Sr3PtGa3Ge2 (P31m), neutral vacant Ge site, calculated in a cell of 27 atoms
functional: DFT-PBEsol
N(E) within ~0.4 eV of EF: 0.380 states/eV per atom

RbTlI2 (R3m), Hg substituting for Tl, 1 out of 7
functional: DFT (r2SCAN)
net μ_spin per cell: 1 μB
max. atomic spin moment ms: 0.444 μB

Ir3Co5 (I4/mmm), Al substituting for Co (next to 8 Co and 4 Ir), 1 out of 20
functional: DFT (r2SCAN)
N(E) within ~0.4 eV of EF: 1.005 states/eV per atom
electron spin polarization in an energy window around EF: -37.88 %
net μ_spin per cell: 46.35 μB
max. atomic spin moment ms: 2.127 μB

TaSnSSe3 (Pm), sheet, 4 layers
functional: r²SCAN+rVV10
N(E) within ~0.2 eV of EF: 0.388 states/eV per atom

ZrTi2Pt9 (P4/mmm), Cr substituting for Ti, 1 out of 4
functional: DFT (r2SCAN)
remark: doubtful: the average over energy may be far from the value at the Fermi level itself, and can even change the other way
N(E) within ~0.4 eV of EF: 0.458 states/eV per atom

SrTa2O6 (C2/m)
functional: MACE-MPA-0 (machine-learned potential)
volume: 15.1 Å^3/atom
experimental value: SrTa2O6 (Pnma): volume 13.12 Å³/atom (diffraction)

TiVInC (P-3m1), neutral vacant vanadium site, calculated in a cell of 32 atoms
functional: v2-sregTM
N(E) within ~0.4 eV of EF: 0.459 states/eV per atom
electron spin polarization in an energy window around EF: 1.30 %
net μ_spin per cell: 1.295 μB
max. atomic spin moment ms: 0.478 μB

Cs2AgAuBr2Cl4 (Fmmm)
functional: DFT (r2SCAN)
me*: 0.30 m₀

rubidium calcium trifluoride (P4/mbm)
functional: DFT (r2SCAN)
ΔEf: -3.72 eV per atom

Ta3Nb5C6Si2 (P3m1)
functional: r²SCAN-L
remark: doubtful: it includes the strain energy of another functional's geometry
ΔEf: -0.61 eV per atom

NiAgCu4Al2 (R3m), neutral antisite Al on the Cu sublattice (next to 3 Ag, 6 Al, 2 Cu and 3 Ni), supercell size: 32 atoms, reference: pure elements
functional: hybrid DFT (HSE06)
remark: doubtful: it includes the strain energy of another functional's geometry
formation enthalpy: -0.69 eV

ZrPtGa2(001) surface (Pnma), 4.9 Å thick
functional: DFT (r2SCAN)
surface formation energy: 1.65 J m⁻²